RbB2AsO6 [R-3] by r²SCAN => volume 12.3 Å³ per atom
Cu$_{5}$AlSi (copper aluminum silicide) [No. 8], start: r²SCAN by G₀W₀@r²SCAN => lifetime of electrons at 2 eV by G0W0 16.6 fs, inelastic mean free path of electrons at 2 eV by G0W0 14.7 nm, lifetime of holes at 2 eV by G0W0 19.3 fs, inelastic mean free path of holes at 2 eV by G0W0 8.5 nm, inelastic mean free path of electrons at 5 eV by G0W0 3.2 nm
ZrO$_{2}$ (zirconium oxide) [No. 215] by a learned potential, harmonic, on a structure that the potential relaxed and DFT didn't => lowest optical phonon at Γ (negative if imaginary) by a learned potential -93 cm⁻¹, highest phonon at Γ without the LO shift by a learned potential 730 cm⁻¹, lowest phonon among the waves that double the cell (negative if imaginary) by a learned potential 91 cm⁻¹, most imaginary phonon (negative, or 0 if there is none) by a learned potential -93 cm⁻¹, top of the phonon spectrum by a learned potential 849 cm⁻¹ [measured: ZrO2 (monoclinic, P21/c): highest zone-centre phonon 753 cm⁻¹ (powder, Raman spectroscopy)]
Ac1 H1 O1 [No. 216] by r²SCAN => density 7.88 g/cm³, energy above competing phases 13 meV/atom, cohesive energy 5.25 eV/atom
(0001)-oriented At3 Pb1 Rb1 surface [No. 161] by r²SCAN+rVV10 => surface energy 0.22 J/m²
BiTaS$_{2}$ (bismuth tantalum sulfide) [No. 194] by r²SCAN => spin polarisation of the current, negative for the minority spin 0.00 %, lowest plasma frequency of any direction 3.82 eV, highest plasma frequency of any direction 6.07 eV, resistivity times mean free path 12.9 10⁻¹⁶ Ω m², resistivity times mean free path, along the best axis 10.7 10⁻¹⁶ Ω m², resistivity times mean free path, along the worst axis 21.7 10⁻¹⁶ Ω m²
Co-Zn-In-Ga compound CoZnInGa [No. 102], (1 0 0) face, ISPIN = 1 by r²SCAN => surface energy 1.25 J/m²
Ra2BiO4 [I4/mmm] by r²SCAN => density 8.90 g/cm³, energy above competing phases -12 meV/atom, cohesive energy 4.48 eV/atom, states at Fermi level 0.11 per eV per atom
cubic SrVO3 [Pm-3m] by r²SCAN+DMFT at 600 K with no U on the anions, paramagnetic => energy of the lowest plasmon by DMFT, for the best-conducting or the mean polarisation 1.57 eV
Pt-Ga-Sn compound Pt$_{2}$GaSn [No. 194] by r²SCAN => shear modulus 28 GPa, Young's modulus 79 GPa
BaSr$_{8}$La$_{3}$O$_{12}$ (barium strontium lanthanum oxide) [No. 123] by r²SCAN => net magnetic moment 0.00 μB per atom
9R perovskite BaSiO$_{3}$ by r²SCAN => lattice thermal conductivity along a at 300 K by the Boltzmann equation in r2SCAN 3.33 W/(m K), lattice thermal conductivity along b at 300 K by the Boltzmann equation in r2SCAN 3.33 W/(m K), lattice thermal conductivity along c at 300 K by the Boltzmann equation in r2SCAN 5.87 W/(m K), free path beyond which half of the heat is carried at 300 K by the Boltzmann equation in r2SCAN 25.8 nm, mean lattice thermal conductivity with one isotope of each element at 300 K by the Boltzmann equation in r2SCAN 4.19 W/(m K), share of the heat-carrying phonons' scattering that is by four-phonon collisions at 300 K by the Boltzmann equation in r2SCAN 5.8 %
Ba$_{7}$Ca$_{2}$Mn$_{5}$O$_{20}$ (barium calcium manganese oxide) [No. 166] by r²SCAN => net magnetic moment 0.00 μB per atom
W$_{2}$IrN (tungsten iridium nitride) [No. 187] by r²SCAN => bulk modulus 380 GPa
α-AgGaO$_{2}$ [No. 166] by r²SCAN+rVV10 => bulk modulus 166 GPa [measured: bulk modulus 172 GPa (delafossite, powder, high-pressure X-ray diffraction)]
Sr$_{2}$LaO$_{3}$ (strontium lanthanum oxide) [No. 71] by r²SCAN, for the best-conducting or the mean polarisation => energy of the lowest plasmon for the best-conducting or the mean polarisation 2.02 eV